{"formula": "Al2InNP2", "sg": "P3m1, #156", "case": "pressure: 16 GPa", "xc": "PET-OMat-S (machine-learned potential)", "average lattice thermal conductivity at 300 K [W/(m·K)]": 18.98, "in-plane (⊥ c) lattice thermal conductivity at 300 K [W/(m·K)]": 23.16, "lattice contribution to the c-axis thermal conductivity at 300 K [W/(m·K)]": 10.61, "orientation-averaged phonon thermal conductivity at 300 K for isotopically pure material [W/(m·K)]": 19.00}
{"formula": "SrCa3P2", "sg": "R-3m", "xc": "rVV10", "transverse acoustic velocity vT in polycrystalline form [km/s]": 2.244, "Debye characteristic temperature from elastic data [K]": 225.3}
{"formula": "GeNiPd5Si2", "sg": "Amm2, #38", "xc": "MACE-MPA-0 (machine-learned potential)", "G_Hill [GPa]": 42.89, "Young's modulus (Voigt–Reuss–Hill average) [GPa]": 118.0, "ν_VRH": 0.376, "longitudinal wave speed cL in a polycrystal [km/s]": 4.820, "transverse acoustic velocity vT in polycrystalline form [km/s]": 2.150, "Debye characteristic temperature from elastic data [K]": 297.5}
{"formula": "Ca4In", "sg": "I4/m, #87", "xc": "DFT (PBEsol)", "G_Hill [GPa]": 8.82, "Young's modulus (Voigt–Reuss–Hill average) [GPa]": 23.43, "elastic stiffness coefficient c11 [GPa]": 31.95, "elastic stiffness coefficient c12 [GPa]": 16.58, "elastic stiffness coefficient c13 [GPa]": 16.99, "elastic stiffness coefficient c33 [GPa]": 41.46}
{"formula": "Ca3I2MgNP", "sg": "Pm, #6", "xc": "PET-MAD-S 1.6+D3(BJ) (machine-learned potential)", "bulk modulus K [GPa]": 44}
{"formula": "ordered SnCdSe0.5Te1.5", "sg": "R3m, #160", "xc": "r²SCAN+rVV10+SOC", "electronic DOS in a window of about ±0.2 eV centered on the Fermi energy [states/eV per atom]": 0.182}
{"formula": "PSeTi", "sg": "Immm, #71", "xc": "DFT (r2SCAN)", "electronic DOS in a window of about ±0.2 eV centered on the Fermi energy [states/eV per atom]": 0.171}
{"formula": "HgMg5O6", "sg": "P-6m2, #187", "xc": "SevenNet-0 (machine-learned potential)", "remark": "without LO-TO splitting", "top zone-centre optical mode [1/cm]": 555}
{"formula": "As2Cu2Hf", "sg": "P-3m1, #164", "xc": "DFT (r2SCAN)", "electronic DOS in a window of about ±0.2 eV centered on the Fermi energy [states/eV per atom]": 0.120}
{"formula": "Ta3Mo4", "sg": "R3m", "xc": "hybrid DFT (HSE06)", "remark": "doubtful: it includes the strain energy of another functional's geometry", "E_form [eV/atom]": -0.15}
{"formula": "AgMnO2", "sg": "C2/m", "xc": "DFT (LDA)", "remark": "not the ground state", "net spin moment [μB/atom]": 0.98}
{"formula": "epsilon-Cu3Sn", "sg": "Pmmn, #59", "xc": "HISS", "cell volume per atom [A^3/atom]": 14.3, "measured": "volume 14.05 Å³/atom (diffraction)"}
{"formula": "Au2BaTe2", "sg": "P-3m1, #164", "xc": "DFT (LDA)", "cell volume per atom [A^3/atom]": 28.9}
{"formula": "AlCoIrTa", "sg": "R3m, #160", "case": "(110) in-plane biaxial strain of -3%", "xc": "r²SCAN+rVV10", "highest spin moment of any atom [μ_B]": 1.603, "strain energy [meV atom⁻¹]": 38.08, "⟨σ∥⟩ (tension positive) [GPa]": -15.08}
{"formula": "Ca2Ti2SnSiO10", "sg": "C2", "case": "+2.25% biaxial strain in the (010) plane", "xc": "DFT (r2SCAN)", "theoretical band gap [eV]": 3.10}
{"formula": "Au2SiS3", "sg": "Cc", "case": "on the lattice of Au2GeS3", "xc": "hybrid DFT (HSE06)", "theoretical lowest direct bandgap [eV]": 2.485}